DFT results

Crystal; Space group; System; Functional; Remark; Result; experiment
Hf₂CN₄; No. 164; -; vdW-DF; -; theoretical smallest direct gap 2.755 eV; -
Cd4SnSe5; I4/mmm; -; HSE; -; theoretical band gap 0.00 eV; -
Ba₄RhAsBrCl; No. 10; -; GGA-PBEsol; without LO-TO splitting; highest zone-center phonon 153 cm⁻¹; -
Mn2FeCoAl8; I4/mmm; -; HSE; -; magnetic moment 0.30 μB per atom; -
MgV₂I₆; No. 12; -; PET-OMat-S+D3(BJ) (machine-learned potential); -; volume 31.5 Å³ per atom; -
Fr₂ZnF₅; No. 123; -; GGA-PBEsol; -; "elastic constant C44 13.86 GPa; Poisson's ratio (Hill average) 0.286; longitudinal speed of sound in a polycrystal 2.589 km/s; transverse speed of sound in a polycrystal 1.418 km/s; elastic Debye temperature 167.4 K"; -
LaZn3Ga; I4mm; -; r²SCAN; -; "density of states within about 0.2 eV of the Fermi level 0.379 states/eV per atom; Drude plasma energy (mean over directions) 5.377 eV; Drude plasma energy (in the basal plane) 5.289 eV; Drude plasma energy (along c) 5.549 eV; resistivity times mean free path, ρλ (mean over directions) 13.67 10⁻¹⁶ Ω m²; resistivity times mean free path, ρλ (in the basal plane) 13.95 10⁻¹⁶ Ω m²"; -
C₃H₁₂GaN; No. 160; -; r2SCAN+D3(BJ); -; theoretical smallest direct gap 6.191 eV; -
Co₄Ti₃Mn; No. 229; -; WC; -; "density of states within about 0.2 eV of the Fermi level 0.827 states/eV per atom; spin polarisation near the Fermi level 27.93 %; largest spin moment on one atom 3.076 μB"; -
CuAgB₂O₄; No. 5; -; RPA@r2SCAN; -; energy of mixing from AgBO2 and CuBO2 in the C2/c structure 24.88 meV/atom; -
Ta₂V; No. 139; -; PET-OMAD-S (machine-learned potential); -; volume 16.1 Å³ per atom; -
Cs₂CaH₂F₂; No. 139; P = 2 GPa; PBE0+SOC; -; theoretical smallest direct gap 5.300 eV; -
Na₆OTe₂; No. 225; -; GGA-PBEsol; doubtful; static dielectric constant 15.6; -
AuAg; No. 187; -; PET-OMAD-S (machine-learned potential); -; bulk modulus 140 GPa; -
BaPt₂Au₄; No. 139; -; HSE03; -; theoretical band gap 0.00 eV; -
Zr₃SnO₈; No. 215; -; PET-OMat-S (machine-learned potential); -; lowest optical phonon at the zone centre (negative if imaginary) 113.3 cm⁻¹; -
GeSi₅; No. 119; uniaxial strain ∥ [001]: -2.4%; r²SCAN; -; "lattice constant a 3.897 Å; lattice constant c 16.01 Å; density 2.909 g/cm³; mean distance to the nearest neighbour 2.356 Å; shortest distance from Ge to its first shell of neighbours 2.382 Å; longest distance from Ge to its first shell of neighbours 2.382 Å"; -
Ga₃AlN₂P₂; No. 38; -; r²SCAN; -; volume 15.3 Å³ per atom; -
SnGeSi; No. 156; -1% biaxial strain parallel to (0001); HSE; doubtful; theoretical smallest direct gap 0.216 eV; -
MgBePb₂As₄; No. 82; -; GGA-PBEsol; -; "shear modulus (Hill average) 23.15 GPa; Young's modulus (Hill average) 60.52 GPa; elastic constant C11 68.81 GPa; elastic constant C12 43.21 GPa; elastic constant C13 41.60 GPa; elastic constant C33 80.29 GPa"; -
cubic antiperovskite Sr₃SnO; -; -; r²SCAN; -; "density 4.825 g/cm³; mean distance to the nearest neighbour 2.790 Å; lattice constant a 5.153 Å; mean distance from Sr to its 2 nearest neighbours 2.576 Å"; density 4.78 g/cm³ (perovskite type), a = 5.12 Å (perovskite type, X-ray diffraction)
InGa₂P₂As; No. 119; +3.6% biaxial strain parallel to (001); HSE; -; theoretical band gap 1.15 eV; -
RbAuS; No. 63; fixed CsAuS cell; r2SCAN+D4; -; theoretical smallest direct gap 2.410 eV; -
LaRh₂In₂B; No. 123; -; HSE; -; theoretical band gap 0.00 eV; -
LuScB2O6; R-3; +1% uniaxial strain along [0001]; PET-OMat-S (machine-learned potential); without LO-TO splitting; highest zone-center phonon 1198 cm⁻¹; -
Ag₂ZnSiO₄; No. 7; -3% biaxial strain parallel to (001); r²SCAN; -; "energy relative to the unstrained cell 7.425 meV/atom; mean in-plane stress, positive in tension -2.896 GPa"; -
PbHfO₃ (lead hafnate); No. 160; -; rSCAN; -; theoretical band gap 3.52 eV; PbHfO3 (perovskite, Pbam): band gap 3.4 eV (optical measurement)
IrAl₅; No. 140; -; HSE; -; density of states within about 0.4 eV of the Fermi level 0.221 states/eV per atom; -
AgHg2InSe4; Cm; -; GGA-PBEsol; -; theoretical band gap 0.00 eV; -
ScAl₂N₃; No. 44; -; GGA-PBEsol; -; formation energy -1.47 eV per atom; -
Sr₂AlGeP; No. 11; -; r²SCAN; -; volume 27.0 Å³ per atom; -
CsNa₂LaCl₆; No. 146; fixed CsNa₂YCl₆ cell; LDA; -; theoretical smallest direct gap 4.522 eV; -